| compound | space group | case | method | remark | result | experimental value |
|---|---|---|---|---|---|---|
| Mg3Zn5O8 | Cm | [100] axis strained uniaxially by -1.5% | DFT (PBEsol) | - | length of lattice vector a 21.09 Å; b-axis lattice constant 3.278 Å; c 5.653 Å; crystal density 4.643 g/cc; mean nearest-neighbor separation 1.969 Å; shortest O–X distance (X in the first shell) 1.960 Å | - |
| monoclinic ZrO2 | - | under 7.5 GPa pressure | DFT (PBEsol) | - | mean atomic volume 11 Å³ per atom | ZrO2 (P21/c) at ambient pressure: volume 11.72 Å³/atom (diffraction) |
| Hf2NbN3 | P-3m1 | - | DFT (PBE) | - | mean atomic volume 11 Å³ per atom | - |
| Al2CS | R3m | - | DFT (PBEsol) | - | crystal density 2.653 g/cc; mean nearest-neighbor separation 2.034 Å; length of lattice vector a 3.433 Å; c 18.04 Å; mean radius of the first coordination shell around the aluminum site 1.987 Å | - |
| Li8SiGeO8 | Amm2 | [010] axis strained uniaxially by +1.6% | GLLB-SC | doubtful | hole conductivity effective mass (directional harmonic mean) 3.014 m0 | - |
| CsInBrF2 | Imm2 | - | DFT (PBE) | without LO-TO splitting | ω_max(Γ) 392 cm^-1 | - |
| ScInN2 | Pm | - | r²SCANh | - | calculated band gap 2.6 eV | - |
| CsNaPb2Br6 | P4/mmm | - | PET-OMat-S+D3(BJ) (machine-learned potential) | - | mean atomic volume 42 Å³ per atom | - |
| ZnSnN2 | R3m | - | DFT (PBE) | doubtful: it includes the strain energy of another functional's geometry | E_f 0.2 eV/atom | - |
| Zn3InGaO6 | R3m | - | DFT (PBEsol) | - | mean atomic volume 12 Å³ per atom | - |
| Zr6PtZn | Pm-3 | - | DFT (PBEsol) | - | crystal density 8.528 g/cc; mean nearest-neighbor separation 2.760 Å; length of lattice vector a 5.398 Å; ⟨dNN⟩ (Pt site, 12-fold coordination) 3.012 Å | - |
| Pb2ZrTiO6 | Pmm2 | - | DFT (PBE) | - | crystal density 7.541 g/cc; mean nearest-neighbor separation 2.042 Å; length of lattice vector a 4.030 Å; b-axis lattice constant 7.977 Å; c 4.449 Å; ⟨dNN⟩ (Zr site, 6-fold coordination) 2.137 Å | - |
| 1T-SnSe2 | P-3m1 | - | rev-vdW-DF2 | without LO-TO splitting | ω_max(Γ) 236 cm^-1 | - |
| Zn2SeTe | Pmc2_1 | - | DFT (PBE) | - | crystal density 5.324 g/cc; mean nearest-neighbor separation 2.533 Å | - |
| Sr2MgWO6 | P4/mcc | - | DFT (PBEsol) | doubtful | hole conductivity effective mass (directional harmonic mean) 1.363 m0 | - |
| GeSe | - | nanosheet, both in-plane lattice constants changed by +3% | HSE06 hybrid DFT | - | CBM depth below vacuum 3.5 eV | - |
| AlB2N3 | R32 | - | DFT-LDA | doubtful: it includes the strain energy of another functional's geometry | E_f -1.0 eV/atom | - |
| monoclinic Cr3Te4 | - | - | DFT (PBE) | - | N(E) within ~0.2 eV of EF 0.335 states/eV per atom; spin polarisation near the Fermi level 89.06 %; largest atomic spin magnetic moment 3.376 μ_B | ordered moment 2.68 μB (monoclinic, single crystal, for Cr, 3 K, field-dependent magnetization M(H)) |
| Sb2WO6 | Aea2 | - | MACE-MPA-0+D3(BJ) (machine-learned potential) | doubtful: it relaxed to a cell whose proportions differ from the given one's by over 8% | mean atomic volume 14 Å³ per atom | Sb2WO6 (P-1): volume 14.04 Å³/atom (295 K, diffraction) |
| NbWSe4 | C2/m | under biaxial strain of -1% in the (100) plane | PBE+D3(BJ) | - | ΔE vs. the undeformed cell 2.968 meV/atom; average in-plane stress (tensile positive) -2.216 GPa | - |
| famatinite Cu3SbS4 | I-42m | +3% biaxial strain in the (100) plane | PET-OMat-S (machine-learned potential) | - | ΔE vs. the undeformed cell 7.224 meV/atom; average in-plane stress (tensile positive) 1.980 GPa | - |
| WMoIrCoCu4 | Amm2 | under biaxial strain of -0.5% in the (001) plane | r2SCAN meta-GGA | - | length of lattice vector a 4.245 Å; b-axis lattice constant 5.186 Å; c 9.359 Å; crystal density 12.66 g/cc; mean nearest-neighbor separation 2.478 Å; shortest Mo–X distance (X in the first shell) 2.469 Å | - |
| rock-salt LuS | - | under biaxial strain of -3% in the (110) plane, other dimensions fixed | AM05+SOC | - | N(E) within ~0.2 eV of EF 0.367 states/eV per atom; ⟨vF⟩ 10.06 10⁵ m/s | - |
| CdMgSSe | Pmm2 | - | HSE06+D3(BJ)-ATM+SOC | - | calculated lowest direct band-gap energy E_dir 2.561 eV | - |